Q: What does GW (G0W0@PBE) give for ordered Ga0.5Al0.5N in P3m1 (biaxially strained by +1% in the (0001) plane)?
A: The theoretical smallest direct gap is 4.072 eV.

Task: estimate the DFT-PBE result for Tm3Co2Al6 in Pmmn.
Answer: a-axis length 5.456 Å, lattice parameter b 9.020 Å and c-axis length 8.089 Å

Q: What does hybrid DFT (HSE06) give for akimotoite (magnesium metasilicate)?
A: The theoretical energy band gap is 8.02 eV.
As measured, MgSiO3 (enstatite, Pbca) has a band gap of 8.8 eV (300 K, normal-incidence specular reflectance).

Q: What does DFT-PBEsol give for BaCaMg4As4 in P2/m?
A: The a-axis length is 7.389 Å, the lattice parameter b is 4.407 Å, the c-axis length is 7.634 Å, the mass density is 3.837 g cm⁻³, the average nearest-neighbor distance is 2.756 Å and the β (conventional cell) is 90.29 °.

Q: What does GLLB-SC give for a sheet of Ti2N2FBr (+0.5% biaxial strain in its plane)?
A: The theoretical smallest direct gap is 1.659 eV.

Task: estimate the PET-OMat-S+D3(BJ) (machine-learned potential) result for YIn2GaO6 in R3 (-1% uniaxial strain along [1-100]).
Answer: elastic strain energy 0.733 meV/atom and stress along the uniaxial loading direction (positive for tension) -1.776 GPa

Task: estimate the DFT (r2SCAN) result for vacancy-ordered double perovskite Cs2SnCl6 in Fm-3m (at 2 GPa).
Answer: theoretical smallest direct gap 3.013 eV
When Cs2SnCl6 (Fm-3m) at ambient pressure is measured, the optical gap is 4.39 eV (powder, UV-vis absorption edge).

Task: estimate the r²SCAN+rVV10 result for TiMoSSe3 in P3m1 (remark: doubtful: it includes the strain energy of another functional's geometry).
Answer: ΔE_f -0.99 eV/atom

Task: estimate the DFT-PBEsol result for 4H-barium manganite (biaxially strained by +3% in the (11-20) plane) (remark: not the ground state).
Answer: volume 13.1 Å3/atom
Experiment gives unstrained BaMnO3 (R-3m) a volume of 12.93 Å³/atom (diffraction).

Task: estimate the DFT (r2SCAN) result for InFe3O6 in C2/m.
Answer: magnetic moment 0.00 μ_B/atom

Task: estimate the DFT-PBE result for InAgTe2 in P-421m (+4.5% biaxial strain parallel to (100), zero out-of-plane strain).
Answer: theoretical energy band gap 0.00 eV
Measurements on unstrained InAgTe2 (I-42d) find a band gap of 1.03 eV.

Q: What does DFT (LDA) give for TiWO4 in I-4m2 (biaxially strained by -2.25% in the (001) plane)?
A: The density of electronic states g(E) within roughly 0.2 eV on either side of the Fermi level is 0.262 states/eV per atom.

Task: estimate the DFT (r2SCAN) result for Ga5InN6 in P3m1 (+1% biaxial strain in the (0001) plane).
Answer: directionally averaged hole effective mass (harmonic mean) 0.596 m0, elastic strain energy 2.849 meV/atom and average in-plane stress (σ_xx + σ_yy)/2 (tensile > 0) 3.764 GPa

Q: What does DFT-PBEsol give for ordered Ga0.125Al0.875N in Cm (at a pressure of 2.5 GPa)?
A: The longest Al–neighbour distance in the first coordination sphere is 1.902 Å and the volume change is -1.210 %.

Task: estimate the DFT (r2SCAN) result for ordered Pd2Ge0.5Si0.5 in P-6m2 (lattice fixed to that of Ni4GeSi).
Answer: density of electronic states g(E) within roughly 0.2 eV on either side of the Fermi level 0.305 states/eV per atom

Task: estimate the DFT-PBEsol result for In2Al2N3As in Cm (under uniaxial strain of +2.4% in the [010] direction).
Answer: volume 15.4 Å3/atom